crystal, space group, system, lab value, functional, result
tetragonal CoAuSn4, "P4/mmm, tetragonal", -, -, DFT (PBEsol), DOS near EF (about ±0.2 eV) 0.461 states/eV per atom; arithmetic mean of the Voigt and Reuss shear moduli 23.42 GPa; Young's modulus (Voigt–Reuss–Hill average) 64.59 GPa; elastic constant C11 120.8 GPa; elastic constant C12 83.16 GPa; elastic constant C13 67.10 GPa
Mg3HgSe4, P-43m, -, -, PET-OMAD-S (machine-learned potential), "aggregate compressional wave velocity VP 3.713 km s⁻¹; speed of sound (shear waves, polycrystal) 1.636 km s⁻¹; Debye characteristic temperature from elastic data 183.8 K"
orthorhombic BaCu2Si2N, "Fmmm, orthorhombic", -, -, DFT-LDA, theoretical bandgap 0.00 eV
orthorhombic RbNbS3, "Amm2, orthorhombic", -, -, DFT (PBEsol), enthalpy of formation -1.03 eV/atom
tetragonal Co2NiAl, "P4/mmm, tetragonal", -2% uniaxial deformation along [110], -, hybrid DFT (HSE06), lowest ω_opt(Γ) (< 0 if imaginary) 174.1 cm^-1
monoclinic CsI2, "C2/m, monoclinic", strained +6.75% in shear between [010] and [100], -, DFT (PBEsol), static k value 10.9
ZrRu3C, Pm-3m, -, -, DFT (PBEsol), cell volume per atom 13.3 Å^3/atom
Mg2ZnO3, Immm, -, -, r2SCAN+D3(BJ), static k value 12.6
tetragonal Bi2O2Se (bismuth oxyselenide), "I4/mmm, tetragonal", -, volume 18.49 Å³/atom (diffraction), DFT (r2SCAN), cell volume per atom 18.7 Å^3/atom
Rb2CdO2, Ibam, -, -, DFT-LDA, cell volume per atom 20.2 Å^3/atom
MgZnTe2, I-42d, "+1% biaxial strain in the (110) plane, other dimensions held", -, SG4, strain energy Es 1.680 meV atom⁻¹; avg. in-plane stress (+ = tension) 0.932 GPa
Sc2Au3Cu, P4mm, -, -, WC, DOS near EF (about ±0.4 eV) 0.350 states/eV per atom
RuNi2Si3, P4/mmm, -, -, MVS, DOS near EF (about ±0.2 eV) 0.273 states/eV per atom
tetragonal RbInF2Cl2, "P4/mmm, tetragonal", in the CsInF2Cl2 lattice, -, TM, onset of the high-absorption region (α ≥ 10/μm) 4.985 eV; optical reflectivity at a wavelength of 589 nm 6.345 %; refractive index at a wavelength of 589 nm 1.673; k (589 nm) 0.000; refractive index at a wavelength of 193 nm 1.721; k (193 nm) 0.317
trigonal Cd3Be3S5Te, "P3m1, trigonal", -, -, DFT (PBEsol), DOS near EF (about ±0.4 eV) 0.085 states/eV per atom
orthorhombic InAl2As3, "Imm2, orthorhombic", -, -, GFN1-xTB (tight binding), cell volume per atom 22.8 Å^3/atom
orthorhombic SrPtZn2Ga, "Imm2, orthorhombic", -, -, HSE12+SOC, cell volume per atom 20.6 Å^3/atom
monoclinic Ir3RhCu, "Cm, monoclinic", -, -, DFT (PBEsol), DOS near EF (about ±0.4 eV) 0.979 states/eV per atom; arithmetic mean of the Voigt and Reuss shear moduli 165.2 GPa; Young's modulus (Voigt–Reuss–Hill average) 423.0 GPa; maximum zone-centre vibrational frequency of the computational cell 224.2 cm^-1; Poisson's ratio from the Hill-averaged bulk and shear moduli 0.280; aggregate compressional wave velocity VP 5.436 km s⁻¹
monoclinic Sr2MnZnO2Te2, "Cm, monoclinic", -, -, HLE17, theoretical bandgap 2.12 eV
trigonal CdPbTeO6, "P312, trigonal", -, -, DFT (PBEsol), bulk modulus K 109 GPa
YAu5, P-62m, -, -, DFT (r2SCAN), "Drude plasma energy ħω_p averaged over directions 5.736 eV; basal-plane Drude plasma energy ħω_p 5.230 eV; c-axis Drude plasma frequency 6.633 eV; orientation-averaged ρλ product 12.87 10⁻¹⁶ Ω m²; bulk resistivity × MFP, basal plane 14.51 10⁻¹⁶ Ω m²; ρλ along the c-axis 10.50 10⁻¹⁶ Ω m²"
cubic Ca2RuH6, "Fm-3m, cubic", in the Sr2RuH6 lattice, -, DFT (r2SCAN), average electron effective mass 0.71 m₀
tetragonal TaHfRu6, "P4/mmm, tetragonal", -, -, PET-OMAD-S (machine-learned potential), arithmetic mean of the Voigt and Reuss shear moduli 95.52 GPa; Young's modulus (Voigt–Reuss–Hill average) 255.5 GPa; elastic constant C11 343.6 GPa; elastic constant C12 225.0 GPa; elastic constant C13 218.7 GPa; elastic constant C33 346.8 GPa
rhombohedral Bi2S2Se, "R-3m, rhombohedral", +1.6% uniaxial deformation along [1-100], -, rev-vdW-DF2, strain energy Es 1.346 meV atom⁻¹; applied uniaxial stress (σ > 0 for tension) 0.993 GPa
tetragonal Hf4PtCo, "P4/mmm, tetragonal", -, -, MACE-MPA-0 (machine-learned potential), arithmetic mean of the Voigt and Reuss shear moduli 53.07 GPa; Young's modulus (Voigt–Reuss–Hill average) 141.1 GPa; elastic constant C11 207.9 GPa; elastic constant C12 82.49 GPa; elastic constant C13 117.8 GPa; elastic constant C33 193.2 GPa
VNi5, P-62m, -, -, hybrid DFT (HSE06), cell volume per atom 10.7 Å^3/atom
tetragonal Hg2Mg2Se3Te, "P-4m2, tetragonal", "(100) biaxial strain, ε = +1.6%", -, PET-MAD-S 1.6 (machine-learned potential), lowest ω_opt(Γ) (< 0 if imaginary) 15.36 cm^-1
Hf2ZrTiO8, Cmm2, +1.2% biaxial strain in the (001) plane, -, HSEsol, cell volume per atom 12.0 Å^3/atom
orthorhombic Pt2PdGa, "Fmmm, orthorhombic", -, -, DFT (r2SCAN), enthalpy of formation -0.49 eV/atom
trigonal In3GaB2P6, "P3m1, trigonal", -, -, PET-OMat-S+D3(BJ) (machine-learned potential), arithmetic mean of the Voigt and Reuss shear moduli 35.37 GPa; Young's modulus (Voigt–Reuss–Hill average) 93.21 GPa; elastic constant C11 122.4 GPa; elastic constant C12 56.78 GPa; elastic constant C13 56.08 GPa; elastic constant C33 201.1 GPa
cubic TiTaNb2, "F-43m, cubic", in the TiTaW2 lattice, -, DFT (r2SCAN), mean NN distance 2.770 Å; average distance from the Nb site to its 8 nearest neighbors 2.770 Å
trigonal GeSn6C, "P3m1, trigonal", "(0001) biaxial strain, ε = -1.2%", -, PET-MAD-S 1.6 (machine-learned potential), lowest ω_opt(Γ) (< 0 if imaginary) 25.31 cm^-1